Calculated properties

Within DFT-PBEsol, Li3Ba3SbBi2 (space group P-62m, hexagonal) is found to have a bulk modulus of 30 GPa.
PdCs2TeSe (space group Pmc2_1, orthorhombic) was studied in DFT-r2SCAN, where its bulk modulus equals 25 GPa.
Within DFT-HSE06, In substituting for Pb in BaCaPb (space group Pnma) (1 in 8) (remark: doubtful) is found to have a calculated widest gap near the Fermi level of 0.307 eV and a calculated gap between filled and empty levels of 0.307 eV.
Within DFT-r2SCAN, the (001) surface plane of Sn2PdLa (space group Cmcm, orthorhombic) (film 4.6 angstroms in thickness) is found to have a density of states within about 0.2 eV of the Fermi level of 0.860 states/eV per atom.
The (11-20) surface plane of Al2Ga3PSb4 (space group R3m, rhombohedral) (film 4.2 angstroms in thickness) was studied in DFT-HSE06, where its calculated smallest direct gap equals 2.093 eV.
Within DFT-PBEsol, MgSiPAs (space group I2_12_12_1, orthorhombic) is found to have a hole mass (harmonic mean over directions) of 0.280 m_e, a shear modulus (Hill average) of 29.35 GPa, a Young's modulus (Hill average) of 77.06 GPa, a Poisson's ratio (Hill average) of 0.313, a longitudinal speed of sound in a polycrystal of 6.003 km/s and a transverse speed of sound in a polycrystal of 3.134 km/s.
alpha-MoO3 (space group Pnma, orthorhombic) was studied in revPBE0, where its calculated widest gap near the Fermi level equals 4.051 eV and its calculated gap between filled and empty levels equals 4.051 eV. In experiments on it, the band gap is 3.2 eV (orthorhombic alpha-MoO3).
SiSSe (space group P2_1/c, monoclinic) was studied in HSE06+D3, where its volume equals 26.2 Å³ per atom.
Ni2Pd (space group Immm, orthorhombic) was studied in MACE-MPA-0 (machine-learned potential), where its shear modulus (Hill average) equals 72.95 GPa, its Young's modulus (Hill average) equals 193.0 GPa and its Poisson's ratio (Hill average) equals 0.323.
Within vdW-DF3-opt1, the (100) surface plane of Hg4CdTe5 (space group Imm2, orthorhombic) (film 9.2 angstroms in thickness) (remark: doubtful: it includes the strain energy of another functional's geometry) is found to have a surface energy of 0.27 J/m².
SnPdCaGe (space group Cmc2_1, orthorhombic) was studied in DFT-r2SCAN, where its density of states within about 0.4 eV of the Fermi level equals 0.328 states/eV per atom and its energy of mixing from CaPdSn2 and CaPdGe2 in the Cmcm structure equals 17.29 meV/atom.
Within DFT (LDA), the Te_i^× defect in Zn4Se3Te (space group I-42m, tetragonal) (32 atoms per supercell, pure elements as reference) (remark: doubtful: it includes the strain energy of another functional's geometry) is found to have a formation energy of 2.16 eV.
RhRbCs3O4 (space group Cm, monoclinic) was studied in DFT-r2SCAN, where its volume equals 23.8 Å³ per atom.
ZrScN2 (space group R-3m, rhombohedral) was studied in PET-OMAD-S (machine-learned potential), where its bulk modulus equals 223 GPa.
Within WC, Bi substituting for Cd in MgCdSi2P4 (space group I-4) (1 in 4) (remark: doubtful: it includes the strain energy of another functional's geometry) is found to have a substitution energy of 2.15 eV.
Within r2SCAN+SOC, the Vac_Sn^× defect in SnCuBa (space group P6_3/mmc, hexagonal) (24-atom host supercell) is found to have a density of states within about 0.4 eV of the Fermi level of 0.590 states/eV per atom.